* SrAuIn2Ge (space group I4mm): DFT (r2SCAN) a 4.554 Å, cell parameter along the c axis 11.88 Å, mass per unit volume 7.909 g cm⁻³, avg. NN distance r$_{NN}$ 2.814 Å
* Hg4SiGe3 (space group Pmm2): DFT (r2SCAN) E$_f$ 0.23 eV/atom
* orthorhombic V$_5$In (space group Cmmm): r2SCAN+SOC theoretical band gap E$_g$ 0.00 eV
* hexagonal vanadium disilicide, biaxially strained by +1% in the (11$\bar{2}$0) plane: DFT (r2SCAN) atomic volume 12.7 Å³/atom [observed: unstrained VSi2 (P6422): volume 12.82 Å³/atom (diffraction)]
* tetragonal HfNb$_2$Cu (space group P4/mmm): DFT-LDA lowest q = 0 optical phonon frequency ν$_{opt}$ (minus sign if imaginary) 79.44 1/cm
* orthorhombic SrCaBeP$_2$ (space group Cmc2$_1$): DFT (PBEsol) E$_f$ -0.95 eV/atom
* cubic Mn$_6$PtAl (space group Pm$\bar{3}$): DFT (PBEsol) density of states within about 0.2 eV of the Fermi energy 1.386 states/eV per atom, spin polarisation of the electronic states near the Fermi level 39.86 %, VRH shear modulus G 82.34 GPa, Young's modulus E in the Hill approximation 223.2 GPa, elastic constant C$_{11}$ 447.1 GPa, elastic constant C$_{12}$ 162.2 GPa
* tetragonal Ba$_3$Lu$_2$S$_6$ (space group I4/mmm): hybrid DFT (HSE06) theoretical min. direct gap 2.448 eV, median photon energy hν for optical transitions 6.973 eV
* HfMn3Ga8 (space group P3m1): BLYP density of states within about 0.4 eV of the Fermi energy 0.496 states/eV per atom, spin polarisation of the electronic states near the Fermi level -9.43 %, maximum local spin moment 3.598 μ_B
* triclinic C$_{20}$H$_{10}$I$_8$O$_4$ (space group P$\bar{1}$): DFT-LDA (remark: doubtful: it includes the strain energy of another functional's geometry) E$_f$ -0.12 eV/atom
* orthorhombic Ti$_2$W$_{10}$Al$_3$Cu (space group Fmm2), biaxially strained by +3% in the (001) plane: DFT (r2SCAN) theoretical band gap E$_g$ 0.00 eV
* Ba3Mn2FeO9 (space group P3m1), +1.5% biaxial strain in the (0001) plane: r2SCAN+rVV10 density of states within about 0.4 eV of the Fermi energy 0.468 states/eV per atom, spin polarisation of the electronic states near the Fermi level 33.24 %, maximum local spin moment 3.589 μ_B
* InSiTe$_3$, two-dimensional crystal: DFT (r2SCAN) harmonic mean of the directional hole effective masses 0.349 m_0
* tetragonal SrTe$_3$ (space group P$\bar{4}$2$_1$m), 2 GPa: hybrid DFT (HSE06) theoretical min. direct gap 1.490 eV
* B27 iron monoboride: hybrid DFT (HSE06) (remark: doubtful) B$_0$ 194 GPa [observed: bulk modulus 248 GPa (powder, X-ray diffraction in a diamond anvil cell to 24 GPa)]
* InPbSb (space group P63mc): r2SCAN+rVV10 theoretical band gap E$_g$ 0.00 eV
* orthorhombic MoCoSi (space group Pnma): DFT (r2SCAN) density of states within about 0.4 eV of the Fermi energy 0.774 states/eV per atom, VRH shear modulus G 130.8 GPa, Young's modulus E in the Hill approximation 336.4 GPa, Poisson's ratio from the Hill-averaged bulk and shear moduli 0.286, longitudinal wave speed c$_L$ in a polycrystal 7.305 km/s, transverse elastic wave velocity in the polycrystal 3.997 km/s
* Ti2RuRhCo2Al2 (space group P-4m2): DFT (r2SCAN) E$_f$ -0.81 eV/atom
* CCl3F3Ge (space group C2/m), on the lattice of CCl3F3Si: HSE06+D3 avg. NN distance r$_{NN}$ 1.711 Å, average distance from the Ge site to its 4 nearest neighbors 2.081 Å
* FePd2Au (space group R-3m): EAM (force field) atomic volume 14.6 Å³/atom
* monoclinic MnPdNi (space group C2/m): DFT (r2SCAN) atomic volume 13.4 Å³/atom
* cubic perovskite barium metasilicate: hybrid DFT (HSE06) CBM effective mass 0.26 m_0
* trigonal ordered CdS$_{0.5}$Se$_{0.5}$ (space group P3m1): Stillinger-Weber (force field) VRH shear modulus G 35.97 GPa, Young's modulus E in the Hill approximation 89.22 GPa, elastic constant C$_{11}$ 107.2 GPa, elastic constant C$_{12}$ 34.42 GPa, elastic constant C$_{13}$ 30.07 GPa, elastic constant C$_{33}$ 111.5 GPa
* FeCo2Ga3 (space group P4/mmm), +2% biaxial strain in the (001) plane: DFT (PBEsol) a 2.901 Å, cell parameter along the c axis 8.354 Å, mass per unit volume 9.046 g cm⁻³, avg. NN distance r$_{NN}$ 2.471 Å, shortest Fe–neighbor distance in the first coordination shell 2.470 Å, largest Fe–ligand distance in the first coordination shell 2.470 Å